Li7(CN2)3(N3) [P-1] by r2SCAN -> average volume per atom 11 A^3/atom
BaCuGe [P6_3/mmc] by r2SCAN -> average volume per atom 26 A^3/atom
Nb2FeH2 [I4/mmm] by r2SCAN -> average volume per atom 11 A^3/atom
In2WN4 [Fd-3m] by r2SCAN -> average volume per atom 13 A^3/atom
BaInPbH [P3m1] by r²SCAN+rVV10 -> average volume per atom 27 A^3/atom
Ga2GeO5 [C2/c] by r2SCAN -> average volume per atom 10 A^3/atom
Pt3Hg2Zn [P4/mmm] by r2SCAN -> average volume per atom 16 A^3/atom
Hg3ZnSe2Cl4 [Cmc21] by r2SCAN -> average volume per atom 28 A^3/atom
C14 Laves phase ThTc2 by PBEsol -> average volume per atom 19 A^3/atom
LiAs [P21/c] by r2SCAN -> average volume per atom 18 A^3/atom [experiment: volume = 18.01 Å³/atom (diffraction)]
ReAlGe [P4/nmm] by r2SCAN -> average volume per atom 14 A^3/atom
Hf2TcIr [Fm-3m] by r2SCAN -> average volume per atom 17 A^3/atom